DFT results

| compound | space group | case | method | atomic volume [Å³ per atom] | measured |
|---|---|---|---|---|---|
| Sb2Te2S | R-3m | - | HSE06+D3 | 27.6 | - |
| α-AgVO3 | C2/c | - | r²SCAN+U | 14.4 | volume = 14.08 Å³/atom (diffraction) |
| ScGa3Al2 | P-3m1 | - | r2SCAN | 16.9 | - |
| RaNi4O8 | R-3m | - | r²SCAN+U | 14.1 | - |
| YHgIO6 | P312 | - | r²SCAN+rVV10 | 13.9 | - |
| RaSnO3 | P63/mmc | - | r²SCAN+rVV10 | 15.0 | - |
| ZnMoTeO6 | P21212 | - | r²SCAN+D4 | 13.0 | volume = 13.16 Å³/atom (293 K, diffraction) |
| Mg7Be8InS16 | P-4 | - | r²SCANh | 18.4 | - |
| CaLu14W8TcO48 | P1 | - | r2SCAN | 11.9 | - |
| MgTi6Ru7 | R-3 | - | r2SCAN | 14.4 | - |
| Cu2ZnGeSe2S2 | Pmn21 | - | r2SCAN | 20.1 | - |
| RhCu3H | R3m | - | r2SCAN | 10.2 | - |
| Rb5CoSe4 | Cmc21 | - | r²SCAN+rVV10 | 37.8 | - |
| RaAg2SiS4 | I-42m | - | HSE06 | 23.9 | - |
| MgFe5O9 | P21/c | - | r²SCAN+U | 10.1 | - |
| Y2ScSi2 | P4/mbm | - | r2SCAN | 22.3 | - |
| Cs2CuNbTe4 | Fddd | - | r²SCAN+rVV10 | 38.8 | - |
| ZrCo4B4 | P42/n | no spin | r2SCAN | 9.1 | - |
| BaLa2AlO4N | I4/mcm | - | r²SCAN+rVV10 | 15.2 | - |
| BaAc2S4 | I-42d | - | r²SCAN+rVV10 | 27.1 | - |
| Sr16BeCr7W8O48 | I4/m | - | r²SCAN+U | 12.0 | - |
| MgNb2O4 | Pm | - | r2SCAN | 11.2 | - |
| MoIn26P27 | F-43m | - | r²SCAN+rVV10 | 25.4 | - |
| Ti4Au4C3 | R-3m | - | r2SCAN | 13.7 | - |